Calculated properties

| Crystal | Space group | experimental value | Theory | Remark | Result |
|---|---|---|---|---|---|
| Au2CdInSn | P-6m2 | - | SevenNet-l3i5 (machine-learned potential) | - | VRH shear modulus G 7.65 GPa; Hill-averaged Young's modulus 22.02 GPa; C11 66.93 GPa; C12 55.91 GPa; C13 54.64 GPa; C33 82.05 GPa |
| ZnSnAsSb | R3m | - | PET-MAD-S 1.6 (machine-learned potential) | - | VRH shear modulus G 24.75 GPa; Hill-averaged Young's modulus 63.19 GPa; C11 91.86 GPa; C12 29.22 GPa; C13 26.01 GPa; C33 79.06 GPa |
| AlIn3Sb3As | R3m | - | MACE-MPA-0 (machine-learned potential) | - | VRH shear modulus G 19.13 GPa; Hill-averaged Young's modulus 50.36 GPa; ω_max(Γ) of the simulation cell 298.5 cm^-1; alloy formation enthalpy from the P-43m parent compounds AlIn3As4 and AlIn3Sb4 11.82 meV atom⁻¹; Hill-averaged Poisson ratio 0.316; Vickers hardness (empirical model) 2.889 GPa |
| Zn6WTeN8 | Pm | - | PET-OMat-S (machine-learned potential) | - | VRH shear modulus G 65.04 GPa; Hill-averaged Young's modulus 167.8 GPa; ω_max(Γ) of the simulation cell 843.5 cm^-1; alloy formation enthalpy from the Pmn21 parent compounds Zn3WN4 and Zn3TeN4 0.014 meV atom⁻¹; Hill-averaged Poisson ratio 0.290; longitudinal acoustic velocity (polycrystalline average) 5.770 km/s |
| KNaGa3 | I4/mmm | - | PET-MAD-S 1.6 (machine-learned potential) | - | VRH shear modulus G 19.31 GPa; Hill-averaged Young's modulus 47.89 GPa; C11 81.18 GPa; C12 11.30 GPa; C13 14.50 GPa; C33 43.18 GPa |
| HfTiNbN3 | Imm2 | - | PET-OMat-S (machine-learned potential) | - | VRH shear modulus G 124.6 GPa; Hill-averaged Young's modulus 323.6 GPa |
| Co2RuNi2Si10 | Imm2 | - | GFN1-xTB (tight binding) | - | VRH shear modulus G 22.06 GPa; Hill-averaged Young's modulus 62.52 GPa; ω_max(Γ) of the simulation cell 385.8 cm^-1; Hill-averaged Poisson ratio 0.417; longitudinal acoustic velocity (polycrystalline average) 5.759 km/s; polycrystalline transverse sound velocity 2.172 km/s |
| Ni3PdGe2Si2 | Pm | - | PET-OMat-S (machine-learned potential) | - | VRH shear modulus G 53.63 GPa; Hill-averaged Young's modulus 142.9 GPa; ω_max(Γ) of the simulation cell 368.7 cm^-1; alloy formation enthalpy from the Pmc21 parent compounds Ni2GeSi and Pd2GeSi 18.09 meV atom⁻¹ |
| In3AlO6 | R3 | - | MACE-MPA-0 (machine-learned potential) | - | VRH shear modulus G 75.54 GPa; Hill-averaged Young's modulus 196.6 GPa; C11 295.7 GPa; C12 138.8 GPa; C13 100.5 GPa; C33 234.3 GPa |
| FeCu4Al5 | C2/m | - | EAM (force field) | doubtful: it relaxed to a cell whose proportions differ from the given one's by over 8% | VRH shear modulus G 10.22 GPa; Hill-averaged Young's modulus 29.21 GPa |
| bcc cobalt | - | Co (P63/mmc): shear modulus 76.532 GPa, Young's modulus 211 GPa (modulus in tension); Co (α (hexagonal), P63/mmc): Poisson's ratio 0.32 | MEAM (force field) | - | VRH shear modulus G 79.22 GPa; Hill-averaged Young's modulus 209.6 GPa; C11 240.7 GPa; C12 174.9 GPa; C44 140.7 GPa; Hill-averaged Poisson ratio 0.323 |
| fcc iridium | - | shear modulus 214 GPa, Young's modulus 527 GPa (fcc, 293 K, dynamic), C11 580 GPa (single crystal, 300 K), C12 242 GPa (single crystal, 300 K), C44 262 GPa (fcc), Poisson's ratio 0.26 | PET-OMAD-S (machine-learned potential) | - | VRH shear modulus G 260.1 GPa; Hill-averaged Young's modulus 637.1 GPa; C11 675.4 GPa; C12 240.9 GPa; C44 293.4 GPa; Hill-averaged Poisson ratio 0.225 |
| NbAsP | C2/m | - | PET-OMat-S+D3(BJ) (machine-learned potential) | - | VRH shear modulus G 79.45 GPa; Hill-averaged Young's modulus 197.9 GPa |
| InGa3Sb4 | P-43m | - | MACE-MPA-0 (machine-learned potential) | - | VRH shear modulus G 23.05 GPa; Hill-averaged Young's modulus 59.47 GPa; ω_max(Γ) of the simulation cell 195.7 cm^-1; alloy formation enthalpy from the F-43m parent compounds InSb and GaSb 7.07 meV atom⁻¹; Hill-averaged Poisson ratio 0.290; Vickers hardness (empirical model) 3.480 GPa |
| InGa4As5 | R3m | - | MACE-MPA-0 (machine-learned potential) | - | VRH shear modulus G 26.94 GPa; Hill-averaged Young's modulus 69.92 GPa; C11 101.1 GPa; C12 38.23 GPa; C13 31.10 GPa; C33 115.2 GPa |
| Na2AgAl3O6 | C2/m | - | MACE-MPA-0 (machine-learned potential) | - | VRH shear modulus G 66.85 GPa; Hill-averaged Young's modulus 173.0 GPa; ω_max(Γ) of the simulation cell 590.9 cm^-1 |
| Sn4S5Se3 | Pm | - | PET-OMAD-S+D3(BJ) (machine-learned potential) | - | VRH shear modulus G 23.07 GPa; Hill-averaged Young's modulus 58.40 GPa; Hill-averaged Poisson ratio 0.266 |
| AuCuSn2 | P3m1 | - | PET-OMat-S (machine-learned potential) | - | VRH shear modulus G 23.92 GPa; Hill-averaged Young's modulus 64.55 GPa; C11 93.56 GPa; C12 60.10 GPa; C13 52.72 GPa; C33 128.0 GPa |
| Cd3ZnTe2Se2 | Cmm2 | - | MACE-MPA-0+D3(BJ) (machine-learned potential) | - | VRH shear modulus G 13.72 GPa; Hill-averaged Young's modulus 37.42 GPa; ω_max(Γ) of the simulation cell 185.3 cm^-1 |
| InGaNAs | P3m1 | - | PET-MAD-S 1.6 (machine-learned potential) | - | VRH shear modulus G 21.23 GPa; Hill-averaged Young's modulus 58.40 GPa; C11 84.27 GPa; C12 60.81 GPa; C13 71.49 GPa; C33 179.6 GPa |
| BiSbSTe2 | Cm | - | PET-OMAD-S (machine-learned potential) | - | VRH shear modulus G 17.00 GPa; Hill-averaged Young's modulus 41.91 GPa; ω_max(Γ) of the simulation cell 226.7 cm^-1; Hill-averaged Poisson ratio 0.233; longitudinal acoustic velocity (polycrystalline average) 2.675 km/s; polycrystalline transverse sound velocity 1.578 km/s |
| Sc2GeSiO7 | Cm | - | SevenNet-l3i5 (machine-learned potential) | - | VRH shear modulus G 59.59 GPa; Hill-averaged Young's modulus 157.5 GPa; ω_max(Γ) of the simulation cell 1038 cm^-1; Hill-averaged Poisson ratio 0.322; longitudinal acoustic velocity (polycrystalline average) 7.819 km/s; polycrystalline transverse sound velocity 4.010 km/s |
| Be2Zn2Se3Te | Pmm2 | - | SevenNet-l3i5 (machine-learned potential) | - | VRH shear modulus G 28.61 GPa; Hill-averaged Young's modulus 73.98 GPa; ω_max(Γ) of the simulation cell 495.9 cm^-1; Hill-averaged Poisson ratio 0.293; longitudinal acoustic velocity (polycrystalline average) 4.485 km/s; polycrystalline transverse sound velocity 2.428 km/s |
| Ga6P3SbAs2 | C2 | - | r²SCAN | - | VRH shear modulus G 49.35 GPa; Hill-averaged Young's modulus 121.5 GPa; ω_max(Γ) of the simulation cell 353.6 cm^-1; alloy formation enthalpy from the P-4m2 parent compounds Ga2PSb and Ga2PAs 4.936 meV atom⁻¹; Hill-averaged Poisson ratio 0.231; Vickers hardness (empirical model) 7.452 GPa |